{"compound": "BiTaLi₆O₈", "space_group": "Fmm2", "system": "-3% uniaxial strain along [010], other dimensions held", "method": "DFT-HSE06", "⟨d_NN⟩ [angstrom]": 1.961, "minimum first-shell distance around Bi [angstrom]": 1.994, "maximum first-shell bond length around bismuth [angstrom]": 2.178}
{"compound": "SnCuAu₂", "space_group": "P4/mmm", "method": "DFT-r2SCAN", "volume per atom [Å3/atom]": 17}
{"compound": "GaRuMg₂", "space_group": "P6₃/mmc", "method": "PET-OMAD-S (machine-learned potential)", "compression modulus [GPa]": 89}
{"compound": "VIr7", "space_group": "P-6m2", "method": "SevenNet-l3i5 (machine-learned potential)", "wavenumber of the lowest-lying optical phonon at the Brillouin zone centre (negative if imaginary) [cm⁻¹]": 76.88}
{"compound": "AgFr₄Br₃", "space_group": "Cmmm", "method": "DFT-r2SCAN", "remark": "doubtful", "m_h* (harmonic average over directions) [m0]": 1.664}
{"compound": "Pt₃FeMn₄", "space_group": "Pmmm", "method": "BEEF-vdW", "remark": "doubtful: it includes the strain energy of another functional's geometry", "formation energy per atom [eV per atom]": -0.2}
{"compound": "YGeTaO₆", "space_group": "P312", "method": "DFT-PBEsol", "wavenumber of the lowest-lying optical phonon at the Brillouin zone centre (negative if imaginary) [cm⁻¹]": 89.16, "average ε_∞": 4.466, "absorption edge at α = 10 μm⁻¹ [eV]": 4.133, "reflectance (589 nm) [%]": 14.92, "refractive index at a wavelength of 589 nm": 2.259, "extinction coefficient k at 589 nm": 0.000}
{"compound": "HgZnMg₄As₄", "space_group": "P3m1", "system": "-1.5% uniaxial strain along [0001]", "method": "DFT (LDA)", "volume per atom [Å3/atom]": 20}
{"compound": "C28H16N2", "space_group": "C2/c", "method": "DFT (LDA)", "remark": "doubtful", "m_h* (harmonic average over directions) [m0]": 5.110}
{"compound": "Fe₆MnGe", "space_group": "P6̄m2", "method": "SevenNet-0 (machine-learned potential)", "isotropic shear modulus μ (Hill approximation) [GPa]": 39.06, "isotropic Young's modulus in the Voigt–Reuss–Hill (VRH) scheme [GPa]": 104.5, "elastic constant C11 [GPa]": 156.6, "elastic constant C12 [GPa]": 114.2, "elastic constant C13 [GPa]": 47.17, "elastic constant C33 [GPa]": 238.6}
{"compound": "Pt₂SnTiS₈", "space_group": "C2/m", "system": "-0.8% uniaxial strain along [001]", "method": "PET-OMAD-S+D3(BJ) (machine-learned potential)", "volume per atom [Å3/atom]": 19}
{"compound": "NbTlLi₂O₄", "space_group": "I4̄2m", "method": "DFT-HSE06", "crystal density [g cm⁻³]": 5.436, "⟨d_NN⟩ [angstrom]": 2.023, "a-axis length [angstrom]": 5.497, "c-axis length [angstrom]": 7.585, "mean distance d_avg of the 4 nearest atoms from the Li site [angstrom]": 2.147}
{"compound": "MnFe2Si3", "space_group": "Cmmm", "method": "DFT-r2SCAN", "volume per atom [Å3/atom]": 13}
{"compound": "alpha-UH₂O₄", "system": "+2% biaxial strain in the (100) plane", "lab value": "unstrained UH2O4 (Pbca): volume 12.59 Å³/atom (diffraction)", "method": "DFT-r2SCAN", "volume per atom [Å3/atom]": 11}
{"compound": "TiGeSe", "space_group": "P4/nmm", "system": "+1% uniaxial strain along [100], other dimensions held", "method": "BEEF-vdW", "calculated band-gap energy [eV]": 0.0}
{"compound": "Zr₆Ge₂N", "space_group": "P3̄1m", "system": "+2% biaxial strain in the (11-20) plane", "method": "MS-B86bl", "electronic DOS in a window of about ±0.2 eV centered on the Fermi energy [states/eV per atom]": 0.834}
{"compound": "Mg6GeO8", "space_group": "Fm-3m", "method": "MACE-MPA-0 (machine-learned potential)", "remark": "without LO-TO splitting", "top zone-centre optical mode [cm⁻¹]": 573}
{"compound": "SrFe2Se4", "space_group": "I4/m", "system": "+2.4% biaxial strain in the (001) plane, other dimensions held", "method": "DFT-PBEsol", "⟨d_NN⟩ [angstrom]": 2.395, "minimum first-shell distance around Se [angstrom]": 2.245, "maximum first-shell bond length around selenium [angstrom]": 2.245}
{"compound": "Ni₃Pd₂PtMnFe", "space_group": "Pm", "method": "PET-OMat-S (machine-learned potential)", "volume per atom [Å3/atom]": 13}
{"compound": "ReNbTaZrS₈", "space_group": "Cm", "method": "r²SCAN+D3(BJ)", "formation energy per atom [eV per atom]": -1.2}
{"compound": "BiCaO₂Br", "space_group": "C2/m", "method": "DFT-r2SCAN", "volume per atom [Å3/atom]": 19}
{"compound": "Mn3Sn2", "space_group": "Pnma", "system": "+5.4% shear strain between [100] and [010]", "method": "DFT-HSE06", "calculated band-gap energy [eV]": 0.0}
{"compound": "Ta₂Mg₂O₇", "space_group": "Fd3̄m", "method": "DFT-r2SCAN", "crystal density [g cm⁻³]": 6.557, "⟨d_NN⟩ [angstrom]": 2.025, "a-axis length [angstrom]": 10.19, "mean distance d_avg of the 2 nearest atoms from the Mg site [angstrom]": 2.207}
{"compound": "Cd₂BaP₂", "space_group": "P3̄m1", "system": "+1.5% biaxial strain in the (11-20) plane", "method": "DFT-r2SCAN", "volume per atom [Å3/atom]": 26}
{"compound": "Bi₂PbS₄", "space_group": "R3̄m", "method": "DFT-r2SCAN", "remark": "doubtful: it includes the strain energy of another functional's geometry", "formation energy per atom [eV per atom]": -0.5}
{"compound": "Mn3Al2B2", "space_group": "Cmmm", "system": "spins alternating (100) planes", "method": "DFT-r2SCAN", "calculated band-gap energy [eV]": 0.0}
{"compound": "ReMoSe₄", "system": "ultrathin sheet, +0.5% uniaxial strain along a shortest lattice vector", "method": "r²SCAN+SOC", "E_vac − E_F [eV]": 4.4}
{"compound": "C₅H₁₀N₂NiO₈", "space_group": "P1̄", "system": "at 2 GPa", "method": "r²SCAN+rVV10", "wavenumber of the lowest-lying optical phonon at the Brillouin zone centre (negative if imaginary) [cm⁻¹]": 43.03}
{"compound": "Al₃Ga₅TeSe₇", "space_group": "P3m1", "system": "-1.5% biaxial strain in the (0001) plane", "method": "vdW-DF3-opt1", "calculated minimum vertical band gap [eV]": 0.410}
{"compound": "Sn₂GeSiP₄", "space_group": "I4̄", "method": "SevenNet-l3i5 (machine-learned potential)", "remark": "doubtful: it relaxed to a cell whose proportions differ from the given one's by over 8%", "wavenumber of the lowest-lying optical phonon at the Brillouin zone centre (negative if imaginary) [cm⁻¹]": -37.16}
{"compound": "PrRbSe₂", "space_group": "R3̄m", "system": "at 1.5 GPa", "method": "DFT-r2SCAN", "net magnetization [Bohr magnetons per atom]": 0.5}
{"compound": "HfBa₂O₄", "space_group": "I4/mmm", "system": "+1% biaxial strain in the (110) plane, other dimensions held", "method": "DFT-PBEsol", "strain energy E_s [meV/atom]": 2.458, "average in-plane normal stress (+ tensile, − compressive) [GPa]": 2.672}